Simulation summary

When CoF2 (P42/mnm) is measured, the bulk modulus is 108.7 GPa. At the r2SCAN+U level, cubic cobalt(II) fluoride (#225) shows a bulk elastic modulus of 139 GPa. At the DFT-r2SCAN level, trigonal zinc tantalum niobium oxide ZnTaNbO6 (#163) shows a mean Bader atomic volume of zinc of 9.5 Å3, a mean Bader atomic volume of tantalum of 9.0 Å3, a mean Bader atomic volume of niobium of 8.9 Å3 and a mean Bader atomic volume of oxygen of 12.8 Å3. At the r2SCAN+rVV10 level, monoclinic La6Sb2AsSe3 (#12) shows an imaginary dielectric function ε2 (interband only) at 3 eV of 6.9 and an imaginary dielectric function ε2 (interband only) at 5 eV of 7.5. According to DFT-r2SCAN, monoclinic palladium platinum antimonide Pd3Pt2Sb2 (#12) has an antimony 5p occupation number per atom of 3.2 and an occupied Sb 5p band center relative to the Fermi level of -4.81 eV. At the DFT-r2SCAN level, orthorhombic intermetallic ScPd2 (#62) shows an imaginary dielectric function ε2 (interband only) at 3 eV of 15 and an imaginary dielectric function ε2 (interband only) at 5 eV of 11. At the DFT-r2SCAN level, orthorhombic intermetallic Pd3Ag2Zn (#65) shows a modulus of rigidity (G) of 38.2 GPa, a Young's modulus E of 105 GPa, a Poisson's ratio σ of 0.38, a volumetric mass density of 10.8 g/cm^3, a bulk modulus of 142 GPa and a universal anisotropy of 6.0. At the DFT-r2SCAN level, hexagonal zirconium nickel arsenide Zr5NiAs3 (#193) shows a ρ × λ (worst axis) of 35.0 ×10⁻¹⁶ Ω m². According to r2SCAN+rVV10, hexagonal strontium palladium antimonide Sr6PdSb2 (#189) has a magnetic polarization J of 0.026 T and a degree of spin polarisation at the Fermi energy of -64 %. At the DFT-r2SCAN level, Zr2Ni14Si3 (R-3m) shows a real part of the dielectric function at 633 nm of -9.9 and an Im(ε) at 633 nm of 22. At the r2SCAN+rVV10 level, KTl2Sb (Cmcm) shows a partial DOS of Tl 6s states at EF per eV and Tl atom of 0.048, a partial DOS of Tl 6p states at EF per eV and Tl atom of 0.21, a partial DOS of Sb 5s states at EF per eV and Sb atom of 0.048 and a partial DOS of Sb 5p states at EF per eV and Sb atom of 0.15. According to DFT-r2SCAN, CaMg7Zn5 (Imm2) has a modulus of rigidity (G) of 34.5 GPa, a Young's modulus E of 84.4 GPa, a Poisson's ratio σ of 0.22, a volumetric mass density of 3.54 g/cm^3, a bulk modulus of 51.1 GPa and a universal anisotropy of 0.07. At the DFT-r2SCAN level, monoclinic lead gallium fluoride PbGaF5 (#15) shows a cell volume per atom of 15 Å3/atom. According to DFT-r2SCAN, hexagonal intermetallic Ca6Ir5Al7 (#193) has an electric field gradient Vzz at Ca of 1.29 ×10²¹ V/m², a (Vxx − Vyy)/Vzz at the Ca site of 0.46, a Ca quadrupolar coupling magnitude of 1.27 MHz and a highest NQR transition frequency for Ca of 0.266 MHz. At the DFT-r2SCAN level, high-temperature tetragonal lanthanum cuprate shows a mean Bader atomic volume of lanthanum of 17.9 Å3, a mean Bader atomic volume of copper of 8.2 Å3 and a mean Bader atomic volume of oxygen of 12.5 Å3. At the r2SCAN+rVV10 level, AuSn4Sb2 (C2/m) shows a hyperbolic spectral bandwidth Δ(ħω) of 0.00 eV and a mean interband ε″ (800–2500 nm) of 38. According to r2SCAN+U+rVV10, trigonal potassium magnesium cobalt chloride KMgCoCl6 (#149) has a Co–Cl nearest-neighbor distance of 2.27 Å, a Mg–Cl nearest-neighbor distance of 2.47 Å and a K–Cl nearest-neighbor distance of 3.07 Å. At the r2SCAN+rVV10 shifted to the HSE06 gap level, monoclinic SrP2S6 (#15) shows a refractive index n for 589 nm light polarised nearly normal to the b–c plane of 2.41, a refractive index at 589 nm for light polarized along b of 2.43 and a principal refractive index at 589 nm (axis inclined 10° to c) of 2.46. At the r2SCAN shifted to the HSE06 gap level, tetragonal calcium copper fluoride CaCuF4 (#140) shows a long-wavelength index of refraction of 1.48, an electronic dielectric constant of 2.20, a refractive index n (λ = 589 nm) of 1.49, a Δn(λ → ∞) of 0.023, a Δn(589 nm) of 0.026 and a reciprocal dispersive power of 86. At the DFT-r2SCAN level, tetragonal lanthanum yttrium cobalt phosphide LaYCo4P4 (#123) shows a formation energy from the elements of -1.0 eV per atom. At the DFT-r2SCAN level, tetragonal intermetallic Sc3MgCo2 (#123) shows an elastic constant C11 of 160 GPa, an elastic constant C12 of 29.6 GPa, an elastic constant C13 of 44.0 GPa, an elastic constant C33 of 101 GPa, an elastic constant C44 of 58.8 GPa and an elastic constant C66 of 42.5 GPa. According to DFT-r2SCAN, Sr3Zn2Si4 (C2/m) has an imaginary dielectric function ε2 (interband only) at 0.5 eV of 15, an imaginary dielectric function ε2 (interband only) at 0.75 eV of 15, an imaginary dielectric function ε2 (interband only) at 1 eV of 17, an imaginary dielectric function ε2 (interband only) at 1.25 eV of 11, an imaginary dielectric function ε2 (interband only) at 1.5 eV of 8.9 and an imaginary dielectric function ε2 (interband only) at 2 eV of 12. According to DFT-r2SCAN, orthorhombic intermetallic Sc12Co5In (#71) has a calculated electronic band gap of 0.0 eV. According to DFT-r2SCAN, monoclinic thallium vanadium oxide TlV3O8 (#11) has a mean Bader atomic volume of thallium of 29.4 Å3, a mean Bader atomic volume of vanadium of 6.8 Å3 and a mean Bader atomic volume of oxygen of 14.3 Å3. At the DFT-HSE06 level, monoclinic zinc manganese oxide Zn4MnO5 (#8) shows a calculated minimum direct band gap of 1.91 eV.